Computed values

tetragonal SrScB4C4 [No. 83] (uniaxial strain ε = -2% along [110]) was studied in PBE+SOC, where its calculated Eg equals 0.00 eV.
cubic LiAgGa2 [No. 225] (cell parameters taken from LiPdGa2) was studied in vdW-DF2, where its near-Fermi-level density of states (DOS, window half-width ≈ 0.2 eV) equals 0.317 states/eV per atom and its mean Fermi speed equals 12.07 10⁵ m/s.
rhombohedral In4GaAsSb4 [No. 166] was studied in SCAN (remark: doubtful: it includes the strain energy of another functional's geometry), where its enthalpy of formation equals -0.02 eV/atom.
RbLaSn2O6 [P4/mmm] (on the lattice of RbLaTi2O6) was studied in RPBE, where its calculated smallest valence-to-conduction band gap at the same k-point equals 2.562 eV.
cubic CdZnIn4O8 [No. 216] was studied in SevenNet-0 (machine-learned potential), where its polycrystalline longitudinal elastic wave velocity vl equals 5.354 km/s, its transverse elastic wave velocity in the polycrystal equals 2.550 km/s and its Debye temperature ΘD from the average sound velocity equals 355.1 K.
Within PBE+D3(BJ), tetragonal HgBrI [No. 115] is found to have a unit-cell parameter a of 4.334 Å, a unit-cell parameter c of 11.69 Å, a mass per unit volume of 6.159 g/cm3 and a mean NN distance of 2.754 Å.
Within DFT (PBEsol), monoclinic Li2VInO4 [No. 10] (remark: doubtful: it includes the strain energy of another functional's geometry) is found to have an enthalpy of formation of -2.04 eV/atom.
In experiments on PbSnO3 (Fd-3m), the volume is 15.39 Å³/atom (diffraction). rhombohedral PbSnO3 [No. 155] was studied in revPBE, where its cell volume per atom equals 16.0 A^3/atom.